Compound & Space group & System & Theory & Result & lab value \\
\hline
Ba2SrCaO4 & P4/mmm & - & rigid-ion Morse (force field) & K$_0$ 67 GPa & - \\
Cu2SiS3 & Cmc21 & (100) surface, 10.8 Å film & HSEsol & calculated direct band gap 3.045 eV & bulk Cu2SiS3 (Cc): band gap = 2.56 eV (powder) \\
Cs$_2$TcBr$_6$ (110) & Fm-3m & 11.1-Å-thick slab & r²SCAN+SOC & calculated band gap 0.00 eV & - \\
BaAgSeF (100) & P4/nmm & 6.5-Å-thick slab & optPBE-vdW & electron affinity χ 2.92 eV & - \\
Mg$_2$RhAl$_3$ & R-3m & gold-on-rhodium substitution, sublattice concentration 1/4 & PBEsol+DMFT & largest lasting magnetic moment of any d shell in the paramagnetic regime 0.000 μ_B; maximum equal-time d-shell moment 1.044 μ_B & - \\
SrB2C2 & I4/mcm & - & PET-OMat-S (machine-learned potential) & E$_{form}$ -0.32 eV atom⁻¹ & - \\
CaAgP & P-62m & - & DFT-PBEsol & E$_{form}$ -0.81 eV atom⁻¹ & - \\
YS2 & C2/m & (010) surface, 8.5 Å film & DFT (r2SCAN) & E$_{surf}$ 0.76 J/m² & - \\
Nb$_2$Ru$_3$Al (110) & P4/mmm & 6.6-Å-thick slab & DFT (r2SCAN) & work function Φ 4.61 eV & - \\
CaZrO$_3$ (10-11) & R-3 & 9.2-Å-thick slab & hybrid DFT (HSE06) & calculated direct band gap 5.003 eV & - \\
Rb$_2$ZrF$_6$ & P-3m1 & oxygen-on-fluorine substitution, sublattice concentration 1/18 & DFT (r2SCAN) & total spin magnetic moment of the cell 1 μ_B; largest on-site spin moment 0.866 μ_B & - \\
Ba3Pd2Ge4 & - & (110) film, about 8 Å thick (on the ordered crystal's own axes), with Pt for the outermost Pd & DFT-PBEsol & work function Φ 3.21 eV & - \\